Task: estimate the HSE06 result for RbKAuAs (space group P21/m).
Answer: computed band gap 1.55 eV

Task: estimate the HSE06 result for RbIrF6 (space group R-3m).
Answer: computed band gap 1.91 eV

Task: estimate the N12 result for tetragonal Pt-Rh-Cu-Al compound Pt3RhCu2Al6 (space group I4mm) ((001) biaxial strain, ε∥ = +2%, ε⊥ = 0).
Answer: computed band gap 0.00 eV

Task: estimate the HSE12 result for monoclinic Sn3S4Se2 (space group C2/m) (uniaxial strain ε = -3% along [010]).
Answer: computed band gap 1.54 eV

Task: estimate the r2SCAN result for orthorhombic Na2CdCl4 (sodium cadmium chloride) (space group Cmmm).
Answer: computed band gap 4.62 eV

Task: estimate the HSE06 result for tetragonal LiO (lithium oxide) (space group P42/mnm) (under 10 GPa).
Answer: computed band gap 5.73 eV
Measurements on LiO (P63/mmc) at ambient pressure find an optical gap of 3.0 eV (powder, 295 K, UV/Vis diffuse reflectance).

Task: estimate the ωB97X result for monoclinic IrCdRbBr4Cl2 (space group C2) (ε_biax = +3.6% in the (100) plane).
Answer: computed band gap 8.31 eV

Q: What does HSE06 give for CsSnI3 (space group I4/mcm)?
A: The computed band gap is 0.89 eV.

Q: What does HSE06 give for CsCdP (space group P63/mmc)?
A: The computed band gap is 0.89 eV.

Task: estimate the r2SCANh result for rhombohedral Ga5P2AsSb2 (space group R3m).
Answer: computed band gap 0.41 eV

Task: estimate the HSE06 result for hexagonal ScSe (scandium selenide) (space group P63mc).
Answer: computed band gap 0.00 eV

Task: estimate the M06-SX result for trigonal MgCd5S4Te2 (space group P3m1).
Answer: computed band gap 0.80 eV

Task: estimate the HSE06 result for wolframite-type WMgO4.
Answer: computed band gap 4.86 eV
In the lab, it shows a band gap of 4.95 eV (77 K, excitation threshold of thermally stimulated luminescence).

Q: What does HSE06 give for TiS (space group P-6m2) (+2.25% shear strain between [1-100] and [0001])?
A: The computed band gap is 0.00 eV.

Q: What does N12 give for tetragonal Ga2AlAs3 (gallium aluminum arsenide) (space group I-4m2) (ε_biax = -1% in the (001) plane)?
A: The computed band gap is 0.99 eV.

Task: estimate the optB88-vdW result for ScBN2 (space group R3m).
Answer: computed band gap 1.96 eV